Computed values

According to PBE, Cr13In6Ga7 (space group R-3m) has a heat of formation of 0.15 eV per atom.
At the PBEsol level, TaNbCo4 (space group F-43m) (remark: doubtful) shows a largest single-site spin moment (m_max) of 0.143 μB.
According to SevenNet-l3i5 (machine-learned potential), CsBi2 (space group Fd-3m) has an average volume per atom of 39.5 Å³/atom.
According to LDA, KScO2 (space group I41/amd) has a CBM effective mass of 0.79 m_0.
At the r2SCAN+D3(BJ)-ATM level, Ga3PSb2 (space group I-4m2) shows an average volume per atom of 25.4 Å³/atom.
According to GFN1-xTB (tight binding), ZrS2 (space group Fm-3m) has an average volume per atom of 20.4 Å³/atom.
At the PET-OMAD-S (machine-learned potential) level, Zn3GaN (space group Pm-3m) shows a lowest optical phonon frequency at Γ (imaginary shown as negative) of -73.05 cm-1.
At the PBE level, Ti2C (space group R-3m) (-0.5% biaxial strain in the (10-10) plane) shows a mean density of states in a window of roughly ±0.2 eV centred on E_F of 0.607 states/eV per atom, a Fermi-surface average of v_F of 2.962 10⁵ m/s, a strain energy per atom of 0.500 meV/atom and an average in-plane normal stress (+ tensile, − compressive) of -1.439 GPa.
At the PBEsol0 level, Sc3InN4 (space group Cmmm) (remark: doubtful: it includes the strain energy of another functional's geometry) shows an energy measured from that of the C2/m ordering with an unlike-pair fraction of 42% of 2.724 meV/atom.
According to vdW-DF2, YInSnMoS8 (space group I-4m2) (remark: doubtful) has a mean density of states in a window of roughly ±0.4 eV centred on E_F of 0.343 states/eV per atom.
At the LDA level, Y5N3P2 (space group R-3m) shows a heat of formation of -1.80 eV per atom.
At the PET-OMAD-S (machine-learned potential) level, TiSe (space group Pm-3m) shows an average volume per atom of 15.8 Å³/atom. In experiments on TiSe (P63/mmc), the volume is 17.06 Å³/atom (diffraction).